Formula & Symmetry & Case & experimental value & Functional & Remark & Result \\
\hline
GeScSb$_3$S$_7$ & #156 & - & - & optB86b-vdW & - & conduction-band effective mass 0.26 m_0 \\
BaSrZr$_2$O$_6$ & #38 & -1% biaxial strain in the (001) plane & - & MACE-MPA-0 (machine-learned potential) & - & mean atomic volume 14.9 Å³ per atom \\
CrCoBr$_4$ & #65 & - & - & GGA-PBE & - & average DOS within approximately ±0.2 eV of the Fermi level 0.723 states/eV per atom; spin polarization P close to the Fermi level 99.94 %; maximum spin magnetic moment on a single atom 3.016 μ_B \\
Sr3InNbO7 & I4mm & - & - & SevenNet-l3i5 (machine-learned potential) & - & E$_f$ -2.53 eV atom⁻¹ \\
CaMnBi$_2$ & #129 & +3.6% biaxial strain in the (100) plane & unstrained CaMnBi2 (P4/nmm): volume 28.05 Å³/atom (diffraction) & GGA-PBEsol & - & mean atomic volume 27.2 Å³ per atom \\
gamma-TiCu & - & - & - & SCAN & - & average DOS within approximately ±0.2 eV of the Fermi level 0.561 states/eV per atom; avg. Fermi velocity v$_F$ 3.870 10⁵ m/s \\
Mn$_3$SnC & #221 & +2.4% biaxial strain in the (111) plane, other dimensions held & - & MACE-MPA-0 (machine-learned potential) & - & strain energy E$_s$ 9.647 meV atom⁻¹; mean in-plane stress (negative in compression) 4.984 GPa \\
Mn$_5$SiC$_2$ & #140 & - & - & GGA-PBE & - & maximum spin magnetic moment on a single atom 1.000 μ_B \\
TaNbP$_2$ & #44 & +2.4% biaxial strain in the (010) plane & - & r²SCAN & - & strain energy E$_s$ 18.05 meV atom⁻¹; mean in-plane stress (negative in compression) 7.556 GPa \\
GaAl$_2$PAs$_2$ & #156 & -1.5% uniaxial strain along [0001] & - & HSE06@PBE & - & calculated bandgap 2.03 eV \\
TaAlCo$_4$ & #216 & - & - & GGA-PBEsol & - & E$_f$ -0.29 eV atom⁻¹ \\
wurtzite InSb & P63mc & - & InSb (F-43m): density 5.775 g/cm³ (298 K); InSb (P63mc): a = 4.571, c = 7.522 Å (nanostructure, X-ray diffraction) & GGA-PBEsol & - & mass per unit volume 5.737 g/cm³; mean nearest-neighbour distance 2.810 Å; a 4.580 Å; cell parameter along the c axis 7.538 Å; mean bond length between the Sb site and its 4 nearest neighbours 2.812 Å \\
Sn$_4$S$_5$Se$_3$ & #6 & Pm order with 46% unlike pairs & SnS1.25Se0.75 (alloy, P-3m1): optical gap 1.71 eV (300 K, piezoreflectance) & PBE+D3(BJ) & - & calculated minimum vertical band gap 0.736 eV \\
MgCu2-type ScAl$_2$ & - & -0.75% uniaxial strain along [111] & - & PET-OMAD-S (machine-learned potential) & - & strain energy E$_s$ 0.455 meV atom⁻¹; uniaxial stress (tension positive) -1.084 GPa \\
PbSi2CGe2 & P3m1 & - & - & PET-OMAD-S (machine-learned potential) & - & mean atomic volume 18.4 Å³ per atom \\
Pb5Sn2S5Se2 & R3m & - & - & PET-OMAD-S (machine-learned potential) & without LO-TO splitting & top zone-centre optical mode 218 1/cm \\
zirconium diphosphide (ZrP$_2$) & #62 & -1.5% uniaxial strain along [010] & unstrained ZrP2 (Pnma): volume 16.69 Å³/atom (diffraction) & MACE-MPA-0 (machine-learned potential) & - & mean atomic volume 16.1 Å³ per atom \\
WS3 & Pm-3m & - & - & PBE+D3(BJ) & - & E$_f$ -0.06 eV atom⁻¹ \\
VSn2NbTe8 & P2/m & - & - & PBE+D3(BJ) & - & E$_f$ -0.17 eV atom⁻¹ \\
L12 Pt$_3$In & #221 & -0.8% biaxial strain in the (111) plane & unstrained Pt3In (Pm-3m): volume 15.86 Å³/atom (diffraction) & GGA-PBEsol & - & mean atomic volume 15.8 Å³ per atom \\
B1 cadmium sulfide & - & - & - & GGA-PBEsol & doubtful: it includes the strain energy of another functional's geometry & total energy per atom referenced to the wurtzite (B4) structure 82.74 meV atom⁻¹ \\
YScAl$_2$N$_4$ & #25 & -0.75% biaxial strain in the (100) plane & - & GGA-PBE & - & a 3.089 Å; cell parameter along the b axis 4.557 Å; cell parameter along the c axis 6.143 Å; mass per unit volume 4.683 g/cm³; mean nearest-neighbour distance 2.109 Å; shortest bond length from Al to its first coordination sphere 2.031 Å \\
Mg$_5$Zn$_3$O$_8$ & #160 & -0.5% biaxial strain in the (0001) plane & - & SevenNet-0 (machine-learned potential) & - & strain energy E$_s$ 0.517 meV atom⁻¹; mean in-plane stress (negative in compression) -1.687 GPa \\
Cu3Ni3In2Sb2 & Pmm2 & -3.6% biaxial strain in the (001) plane & - & GGA-PBEsol & - & longest In bond length in the first coordination shell 2.885 Å; strain component in the direction normal to (001) 4.235 % \\